TaVO₅ in #85 / sX-LDA / theoretical band gap: 3.0 eV
Mo₄Rh₅Zn (101) in #123, 8.1 Å film / DFT (r2SCAN) / theoretical band gap: 0.0 eV
TaNb₂Ge₂ (100) in #127, 10.2 Å film / HSEsol / theoretical band gap: 0.0 eV
InAl₂N₃ (010) in #9, 14.6 Å film / hybrid DFT (HSE06) / theoretical band gap: 2.6 eV
ordered Hf₀.₂₅Ti₁.₇₅N (010) in #44, 10.4 Å film / HISS / theoretical band gap: 0.0 eV
ScZrN2 in P4/mmm, (110) surface, 4.5 Å film / hybrid DFT (HSE06) / theoretical band gap: 0.0 eV
HfZr₂TiS₄O₄ in #5 / DFT (LDA) / theoretical band gap: 0.5 eV
PtSSe in #8, 2D slab, 1 layer / HISS / theoretical band gap: 2.6 eV
TiNiAl₆ in #12 / DFT (r2SCAN) / theoretical band gap: 0.0 eV
Nb₂WS₆ in #12, 2D slab, 2 layers / r2SCAN+D3(BJ) / theoretical band gap: 0.0 eV
K4Cd2PbSn in Amm2 / HSE12s / theoretical band gap: 0.2 eV
V₂NbWTe₈ in #25 / hybrid DFT (HSE06) / theoretical band gap: 0.0 eV
MgSc₄Zr (101) in #123, 12.4 Å film / hybrid DFT (HSE06) / theoretical band gap: 0.0 eV
bcc In / DFT-PBEsol / theoretical band gap: 0.0 eV [experiment: In (I4/mmm): band gap = 0 eV (a metal, no gap)]
ScCuSe₂, (110)-oriented film, about 11 Å thick (on the ordered crystal's own axes), with Te for the outermost Se / HSEsol / theoretical band gap: 1.5 eV
HfB (001) in #63, 11.2 Å film / HISS / theoretical band gap: 0.0 eV [experiment: bulk HfB (cubic, Fm-3m): band gap = 0 eV (a metal, no gap)]
Na₂Li₂V₄Se₅S₃ in #8 / HSE12 / theoretical band gap: 0.6 eV
Ca₃PtAl₃Sn₂, (101̄0)-oriented film, about 12 Å thick (on the ordered crystal's own axes), with Sr for the outermost Ca / DFT (LDA) / theoretical band gap: 0.0 eV
KCO₂H in #63 / DFT-PBEsol / theoretical band gap: 4.2 eV
GaAl₂As₃ (101̄0) in #186, 10.4 Å film / GW (G0W0@r2SCAN) / theoretical band gap: 2.2 eV
IrNi₅Zn₄ in #123 / DFT-PBEsol / theoretical band gap: 0.0 eV
PdWP₂ in #194 / hybrid DFT (HSE06) / theoretical band gap: 0.0 eV
SbSe in #12 / HSE06+D3(BJ) / theoretical band gap: 0.0 eV
Mg₂Hg₃SSe₄ in #8 / DFT (r2SCAN) / theoretical band gap: 0.3 eV